Simulation summary

Compound  Space group  Case  experiment  Functional  Result
PbCaZr2O6  P4/mmm, No. 123  -  -  GGA-PBEsol  unit-cell parameter a 5.829 Å; c 4.121 Å; mass per unit volume 6.235 g cm⁻³; nearest-neighbor distance averaged over all atoms 2.228 Å
NaNbN2  R-3m, No. 166  ε_[1-100] = +1%, uniaxial  unstrained NaNbN2 (R-3m): a = 3.144, c = 16.942 Å (single crystal, single-crystal diffraction)  r²SCAN  unit-cell parameter a 3.147 Å; c 16.82 Å; mass per unit volume 4.999 g cm⁻³; nearest-neighbor distance averaged over all atoms 2.204 Å; shortest N–X distance (X in the first shell) 2.109 Å; distance from N to its farthest first-shell neighbor 2.121 Å
ordered TiGa0.5Al0.5  P4/mmm, No. 123  -  -  GGA-PBE  unit-cell parameter a 2.826 Å; c 8.024 Å; mass per unit volume 4.986 g cm⁻³; nearest-neighbor distance averaged over all atoms 2.814 Å; shortest Ti–X distance (X in the first shell) 2.810 Å; distance from Ti to its farthest first-shell neighbor 2.853 Å
ordered Al2S1.5Se1.5  P2/m, No. 10  -  -  PBE+D3(BJ)  unit-cell parameter a 6.163 Å; lattice constant b 3.560 Å; c 9.017 Å; mass per unit volume 3.702 g cm⁻³; nearest-neighbor distance averaged over all atoms 2.402 Å; lattice angle β of the conventional cell 90.67 °
HfZrTiTe6  P3m1  +0.75% biaxial strain in the (0001) plane  -  PBE+D3(BJ)  unit-cell parameter a 3.844 Å; c 19.38 Å; mass per unit volume 7.251 g cm⁻³; nearest-neighbor distance averaged over all atoms 2.841 Å; shortest Hf–X distance (X in the first shell) 2.864 Å; distance from Hf to its farthest first-shell neighbor 2.864 Å
Ba2Ni3As2P2  Ibam  -  -  GGA-PBE  unit-cell parameter a 9.689 Å; lattice constant b 12.41 Å; c 6.028 Å
Ga3AlP3As  R3m  -3% biaxial strain in the (11-20) plane  -  GGA-PBEsol  unit-cell parameter a 3.820 Å; c 36.97 Å; mass per unit volume 4.205 g cm⁻³; nearest-neighbor distance averaged over all atoms 2.322 Å; shortest As–X distance (X in the first shell) 2.370 Å; distance from As to its farthest first-shell neighbor 2.399 Å
Ti2TaCo6Al3  Pmm2, No. 25  (001)-plane biaxial strain: +1.5%  -  GGA-PBEsol  unit-cell parameter a 3.403 Å; lattice constant b 3.959 Å; c 11.17 Å; mass per unit volume 7.850 g cm⁻³; nearest-neighbor distance averaged over all atoms 2.466 Å; shortest Ta–X distance (X in the first shell) 2.518 Å
Ga3AsP2O12  C2, No. 5  (100)-plane biaxial strain: -0.8%  -  r²SCAN  unit-cell parameter a 8.688 Å; lattice constant b 4.857 Å; c 11.11 Å; mass per unit volume 3.812 g cm⁻³; nearest-neighbor distance averaged over all atoms 1.622 Å; shortest O–X distance (X in the first shell) 1.530 Å
CuAgAl2Se4  I-4, No. 82  (001)-plane biaxial strain: -1%  -  GGA-PBEsol  unit-cell parameter a 5.665 Å; c 11.26 Å; mass per unit volume 4.978 g cm⁻³; nearest-neighbor distance averaged over all atoms 2.427 Å; shortest Cu–X distance (X in the first shell) 2.406 Å; distance from Cu to its farthest first-shell neighbor 2.406 Å
KCoNb2O7  Pmc21, No. 26  -  -  PBE+U  unit-cell parameter a 10.92 Å; lattice constant b 5.190 Å; c 5.271 Å
KLaCr2O6  P4/mmm, No. 123  -  -  GGA-PBE  unit-cell parameter a 3.885 Å; c 7.557 Å; mass per unit volume 5.504 g cm⁻³; nearest-neighbor distance averaged over all atoms 2.060 Å; shortest O–X distance (X in the first shell) 1.824 Å; distance from O to its farthest first-shell neighbor 1.954 Å